First-principles data

HSE06@PBE run on 3R-WS2 (R3m, rhombohedral), 2D form, layer count 1 finished: calculated smallest direct gap = 2.411 eV [observed: bulk WS2 (3R, R3m): smallest direct gap = 2.06 eV (77 K, A exciton transition energy, exciton binding not added)]
DFT-PBE run on WSeS (C2/m, monoclinic), 2D form, 3L finished: calculated smallest direct gap = 1.548 eV [observed: WSeS (alloy, P63/mmc): optical gap = 1.77 eV (1 layer, micro-photoluminescence peak)]
SCAN run on MoSSe (P3m1), sheet, 4 layers (remark: doubtful: the gap is so narrow that the bands may be crossed or inverted) finished: calculated smallest direct gap = 0.452 eV
DFT-PBEsol run on Zn2BaAs2, (101)-oriented film, approximately 12 Å thick, indexed in the ordered unit cell, with P on the outermost As sites finished: calculated smallest direct gap = 0.466 eV
DFT (r2SCAN) run on ordered Cd0.5Zn0.5S (R3m, rhombohedral), (11-20) surface plane, 11.8-Å-thick slab finished: calculated smallest direct gap = 2.290 eV
r2SCAN+rVV10 run on MgSiN2 (R-3m, rhombohedral), (11-20) surface plane, 4.2-Å-thick slab finished: calculated smallest direct gap = 0.830 eV [observed: MgSiN2 (Pna21): smallest direct gap = 6.35 eV (film, optical transmittance)]
HSE03 run on ZrSnS4 (P2/m), sheet, 2 layers finished: calculated smallest direct gap = 1.563 eV
DFT-PBE run on Al3GaN3P (P3m1, trigonal), (11-20) surface plane, 6.6-Å-thick slab finished: calculated smallest direct gap = 1.490 eV